| crystal | symmetry | case | theory | volume [Å³/atom] | experiment |
|---|---|---|---|---|---|
| hexagonal iron selenide | - | -0.75% biaxial strain in the (0001) plane | PET-OMat-S (machine-learned potential) | 16.6 | unstrained FeSe (P63/mmc): volume 17.02 Å³/atom (diffraction) |
| Ba2Cd2BiAsF2 | P4mm | -0.5% biaxial strain in the (001) plane | PET-MAD-S 1.6+D3(BJ) (machine-learned potential) | 24.6 | - |
| paraelectric lithium niobate | - | - | LDA | 10.3 | volume 10.29 Å³/atom (diffraction) |
| CdGa2SnO6 | P-3m1 | -2% biaxial strain in the (0001) plane | PBE+D3(BJ) | 12.4 | - |
| AlInGa2O6 | R3 | - | PBEsol | 10.2 | - |
| CdZnS2 | P3m1 | - | PBEsol+D3 | 21.3 | - |
| α′-FeCo | - | - | EAM (force field) | 11.4 | volume 11.66 Å³/atom (diffraction) |
| tetragonal BaTiO3 | P4mm | - | PET-OMat-S+D3(BJ) (machine-learned potential) | 13.1 | volume 12.86 Å³/atom (diffraction) |